{"compound": "Li2PtH6", "space_group": "Fm-3m, cubic", "method": "r2SCAN", "hull distance [meV atom⁻¹]": 0.0, "cohesive energy Ec [eV/atom]": 2.96, "theoretical density [g/cm^3]": 4.77, "ΔEf with SOC [eV/atom]": -0.426}
{"compound": "CaNiGe", "space_group": "P4/nmm, tetragonal", "method": "r2SCAN", "Ca-projected mean phonon frequency [cm-1]": 176, "Ni-projected mean phonon frequency [cm-1]": 143, "Ge-projected mean phonon frequency [cm-1]": 155}
{"compound": "ZrRuSb", "space_group": "F-43m", "method": "r2SCAN", "maximum phonon frequency [cm-1]": 208, "⟨ωph⟩ [cm-1]": 139, "Debye temperature from the first moment of the phonon density of states [K]": 266, "largest phonon band gap [cm-1]": 0, "zero-point vibrational energy (ZPVE) [meV atom⁻¹]": 25.8, "heat capacity per unit mass at constant volume and 298 K [J g⁻¹ K⁻¹]": 0.229}
{"compound": "PrSn2", "space_group": "Cmmm", "method": "r2SCAN", "plasma frequency along the a axis [eV]": 4.9, "b-axis plasma energy [eV]": 3.6, "Drude plasma energy ħω_p in the c direction [eV]": 4.6}
{"compound": "Ca4Si2O7F2", "space_group": "P21/c", "method": "r2SCAN", "max. polar LO freq. [cm-1]": 1075}
{"compound": "La6MnGe2S14", "space_group": "P3, trigonal", "method": "r2SCAN", "rms displacement of S along c at 298 K [Å]": 0.094, "square root of the mean-square displacement (MSD) of S along an axis normal to c at 298 K [Å]": 0.095}
{"compound": "SrAs2O6", "space_group": "P-31m, trigonal", "system": "600 K", "method": "r2SCAN", "lattice thermal conductivity (κl) along [100] [W/m-K]": 7.9, "b-direction phonon thermal conductivity kph [W/m-K]": 7.9, "LTC along the c-axis [W/m-K]": 3.3}
{"compound": "o-ZrRuP", "method": "r2SCAN", "average on-site harmonic force constant for zirconium [N/m]": 172, "average on-site harmonic force constant for ruthenium [N/m]": 189, "average on-site harmonic force constant for phosphorus [N/m]": 189}
{"compound": "DyNbO4", "space_group": "C2/c, monoclinic", "method": "r2SCAN", "heat capacity per unit mass at constant volume and 298 K [J g⁻¹ K⁻¹]": 0.355}
{"compound": "HfTiN2", "space_group": "P4/mmm", "system": "at 300 K", "method": "r2SCAN", "median MFP of heat-carrying phonons [nm]": 87, "median heat-carrier speed [km/s]": 2.9, "median phonon lifetime (heat-carrying modes) [ps]": 35}
{"compound": "Ag6TeO6", "space_group": "R-3, rhombohedral", "method": "r²SCAN + SOC", "remark": "The undoped crystal's own electrons and holes change the coefficient by 10 μV/K or more up to 10¹⁹ per cm³ at 600 K and up to 10²⁰ at 900 K, and the second set's often at heavier doping and lower temperature too. Those values, of which some even have their sign reversed, hang on the gap, and on giving electrons and holes the same relaxation time. r2SCAN usually makes a gap too narrow. HSE06 gives these bands a gap of 1.20 eV", "intrinsic σ/τ along the a axis at room temperature [×10¹⁸ per Ω m s]": 0.0016, "intrinsic σ/τ along the a axis at 600 K [×10¹⁸ per Ω m s]": 0.23, "intrinsic σ/τ along the a axis at 900 K [×10¹⁸ per Ω m s]": 1.4, "intrinsic c-axis conductivity normalised by the relaxation time τ at room temperature [×10¹⁸ per Ω m s]": 0.0011, "intrinsic c-axis conductivity normalised by the relaxation time τ at 600 K [×10¹⁸ per Ω m s]": 0.16, "intrinsic c-axis conductivity normalised by the relaxation time τ at 900 K [×10¹⁸ per Ω m s]": 0.97}
{"compound": "ordered InAs0.25P0.75", "space_group": "P-43m, cubic", "system": "conduction electrons", "method": "r²SCAN + SOC", "Seebeck coefficient at 600 K and a carrier concentration of 1e+18 cm⁻³ [μV/K]": -244, "Seebeck coefficient at 600 K and a carrier concentration of 1e+19 cm⁻³ [μV/K]": -96}
{"compound": "InGa2F9", "space_group": "P321, trigonal", "system": "300 K", "method": "r2SCAN", "frequency below which phonons contribute 50% of κL [cm-1]": 53, "frequency below which phonons contribute 90% of κL [cm-1]": 209}
{"compound": "Mg4IrPdSi2", "space_group": "P-6m2, hexagonal", "method": "r2SCAN", "Mg-projected mean phonon frequency [cm-1]": 244, "Ir-projected mean phonon frequency [cm-1]": 121, "Pd-projected mean phonon frequency [cm-1]": 134, "Si-projected mean phonon frequency [cm-1]": 283}
{"compound": "Zr2ON2", "space_group": "P1, triclinic", "system": "conduction electrons", "method": "HSE06 + SOC", "Seebeck coefficient at 600 K and a carrier concentration of 1e+18 cm⁻³ [μV/K]": -533, "Seebeck coefficient at 600 K and a carrier concentration of 1e+19 cm⁻³ [μV/K]": -336, "Seebeck coefficient at 600 K and a carrier concentration of 1e+20 cm⁻³ [μV/K]": -155, "Seebeck coefficient at 600 K and a carrier concentration of 1e+21 cm⁻³ [μV/K]": -35}
{"compound": "TlHoTe2", "space_group": "R-3m, rhombohedral", "method": "r²SCAN+rVV10", "remark": "without LO-TO splitting", "highest-frequency Γ mode without LO–TO splitting [cm-1]": 142}
{"compound": "cubic CsClO4", "space_group": "F-43m", "method": "r2SCAN", "position of the strongest Raman peak [cm-1]": 941, "area % of the strongest Raman peak": 59, "differential Raman cross section per unit volume of the strongest line [×10⁻⁹ per cm per sr]": 77, "total Raman efficiency S_tot [×10⁻⁹ per cm per sr]": 130, "mean ε∞": 2.11}
{"compound": "VF4", "space_group": "P21/c, monoclinic", "system": "300 K", "method": "r²SCAN+U+rVV10", "frequency below which phonons contribute 50% of κL [cm-1]": 78, "frequency below which phonons contribute 90% of κL [cm-1]": 424}
{"compound": "La3CuSiSe7", "space_group": "P63, hexagonal", "method": "r²SCAN+rVV10", "volume [Å3/atom]": 25.3}
{"compound": "RbGe3TaO9", "space_group": "P-6c2", "method": "r2SCAN", "volume [Å3/atom]": 15.8, "lab value": "volume = 15.51 Å³/atom (diffraction)"}
{"compound": "CrTiF6", "space_group": "P-1, triclinic", "method": "r²SCAN+U", "maximum phonon frequency [cm-1]": 697, "highest zone-center longitudinal optical phonon frequency [cm-1]": 697, "⟨ωph⟩ [cm-1]": 311, "Debye temperature from the first moment of the phonon density of states [K]": 598, "largest phonon band gap [cm-1]": 22, "zero-point vibrational energy (ZPVE) [meV atom⁻¹]": 57.9}
{"compound": "Mg3Hf2ZrN6", "space_group": "C2/m, monoclinic", "method": "r2SCAN", "maximum phonon frequency [cm-1]": 680, "highest zone-center longitudinal optical phonon frequency [cm-1]": 676, "⟨ωph⟩ [cm-1]": 365, "Debye temperature from the first moment of the phonon density of states [K]": 701, "largest phonon band gap [cm-1]": 0, "zero-point vibrational energy (ZPVE) [meV atom⁻¹]": 68.0}
{"compound": "CaPd2Al3", "space_group": "P6/mmm, hexagonal", "method": "r2SCAN", "a-axis resistivity at room temperature [μΩ-cm]": 29, "electrical resistivity along the c axis at room temperature [μΩ-cm]": 12}
{"compound": "La2S3", "space_group": "Pnma", "method": "HSE06 + SOC", "thermoelectric power of the undoped crystal parallel to the a axis at 900 K [μV/K]": -542, "Seebeck coefficient Sb of the undoped material at 900 K [μV/K]": -615, "intrinsic Seebeck coefficient along the c axis at 900 K [μV/K]": -529}